When CaCo2P2 (100) in I4/mmm (film thickness 7.6 Å) is calculated with r2SCAN (remark: doubtful: it includes the strain energy of another functional's geometry), the surface energy per unit area is 1.5 J m⁻².
We ran PBE on ZrHf3O8 in C222 and found that its enthalpy of formation is -3.5 eV/atom.
We ran LDA on Mg2PbO4 in Fd-3m and found that its enthalpy of formation is -2.2 eV/atom.
We ran r²SCAN+rVV10 on GeSi4C4Sn in P3m1 and found that its electronic density of states near the Fermi level (within about 0.4 eV) is 0.106 states/eV per atom.
We ran LDA on In2Ga3N2As3 (100) in Imm2 (film thickness 3.9 Å) and found that its work function φ is 4.7 eV.
We ran SCAN on LaSc2S3 in Immm and found that its theoretical electronic band gap is 0.0 eV.
When WC-type NbN (11-20) in P-6m2 (film thickness 8.8 Å) is calculated with PET-MAD-S 1.6 (machine-learned potential), the surface energy per unit area is 3.3 J m⁻².
When NbMo2 (10-10) in P-3m1 (film thickness 13.1 Å) is calculated with PET-MAD-S 1.6 (machine-learned potential) (remark: doubtful: the cells may differ in a second way, such as a distortion that only some of them made, so their differences needn't come from the stated change), the surface energy per unit area is 2.1 J m⁻².
We ran PBEsol on In5Sb4Bi (11-20) in R3m (film thickness 7.0 Å) and found that its surface energy per unit area is 0.4 J m⁻².
When a neutral Li-on-Mg antisite in half-Heusler LiMgBi in F-43m (24-site supercell) is calculated with AM05 (remark: doubtful), the total spin moment ms of the cell is 0.327 μB and the largest atomic spin magnetic moment is 0.035 μB.
When a neutral Mo vacancy in HfMoN2 in P-6m2 (36-site supercell) is calculated with PBEsol, the electronic density of states near the Fermi level (within about 0.4 eV) is 0.468 states/eV per atom.
When Hf replacing Ti in Zr2TiN3 in P-3m1 (on 1 of 4 sublattice sites) is calculated with PBE, the electronic density of states near the Fermi level (within about 0.4 eV) is 0.348 states/eV per atom.
When a sheet of Bi6TeS5Se3 is calculated with PBEsol, the enthalpy of formation is -0.4 eV/atom.
When CoCuAl2 (110) in P4/mmm (film thickness 10.2 Å) is calculated with PBEsol (remark: doubtful: it includes the strain energy of another functional's geometry), the surface energy per unit area is 1.8 J m⁻².
When a neutral Cd vacancy in CdZnO2 in Cm (+3% biaxial strain in the (10-10) plane of the ordered structure, 36-atom supercell) is calculated with r²SCANh (remark: doubtful: the step to a band edge, which was taken from another method's bands, may not hold here), the theoretical maximum gap around the Fermi energy is 0.457 eV and the theoretical E_gap (HOMO-LUMO) is 0.250 eV.
We ran HSE06@PBE on a two-dimensional crystal of PbSiN2 in P3m1 (1L nanosheet) (remark: doubtful) and found that its VBM depth below vacuum is 6.5 eV.
When CuO (101) in P42/mmc (film thickness 7.6 Å) is calculated with BLYP, the electronic density of states near the Fermi level (within about 0.2 eV) is 0.700 states/eV per atom.
We ran PBEsol on Ti replacing Hf in HfO2 in Pca21 (on 1 of 8 sublattice sites) and found that its length of lattice vector a is 5.209 Å, its unit-cell edge length b is 4.979 Å, its c is 5.015 Å, its mean dopant-site bond length (CN = 7) is 2.076 Å and its change in average atomic volume is -1.655 %.
We ran r²SCAN+D3(BJ) on a sheet of WSeTe in P-3m1 (2 layers) (remark: doubtful) and found that its VBM depth below vacuum is 5.5 eV.
We ran HSE06+D3(BJ) on a sheet of InSe in R3m (2 layers) and found that its VBM depth below vacuum is 6.1 eV.
We ran PBE on K3TaNbSbO9 in Amm2 and found that its conduction-band effective mass is 0.45 m_0.
When BaCaSr2Zr4O12 in Imm2 is calculated with rigid-ion Morse (force field), the volume per atom is 14 A^3/atom.
We ran r2SCAN on MnFe6 (001) in C2/m (film thickness 11.3 Å) and found that its net magnetization is 2.9 μB per atom.
We ran rev-vdW-DF2 on a neutral Ti vacancy in WTiSe2Te2 in P3m1 (24-site supercell) and found that its average displacement of first-nearest-neighbor atoms away from the defect site is 0.049 Å and its max. displacement of host atoms is 0.143 Å.
We ran PBEsol on Ca3MnO4 in C2/m and found that its net magnetization is 0.6 μB per atom.
When Ge replacing Al (site 7 of 8) in Al8Se5S3 in Pm (on 1 of 16 sublattice sites) is calculated with r²SCAN+rVV10 (remark: doubtful: it includes the strain energy of another functional's geometry), the substitutional energy is 2.0 eV.
We ran rVV10 on B27 TiSi (100) (film thickness 12.9 Å) (remark: doubtful: it includes the strain energy of another functional's geometry) and found that its surface energy per unit area is 2.5 J m⁻².
When the (11-20) surface of HfNbCN in R3m (9.6 Å film) is calculated with PBE, the work function φ is 3.3 eV.
We ran PBE+D3(BJ) on a neutral native Nb interstitial in NbSeTe in P3m1 (36-site supercell) and found that its electronic density of states near the Fermi level (within about 0.4 eV) is 0.563 states/eV per atom.
We ran PBEsol on γ′-TiNi3 and found that its volume per atom is 11 A^3/atom. Experimentally, TiNi3 (P63/mmc) has a volume of 11.67 Å³/atom (diffraction).
We ran PBE on Sc2V (11-20) in P-6m2 (film thickness 4.7 Å) and found that its electronic density of states near the Fermi level (within about 0.2 eV) is 1.465 states/eV per atom, its spin polarization near the Fermi level is -4.95 % and its largest atomic spin magnetic moment is 1.936 μB.
We ran PBEsol on Zr2CN (11-20) in R-3m (film thickness 9.8 Å) and found that its average nearest-neighbour interatomic distance is 2.217 Å, its film thickness t from the outermost nuclear positions is 8.109 Å and its minimum nearest-neighbour distance is 2.170 Å.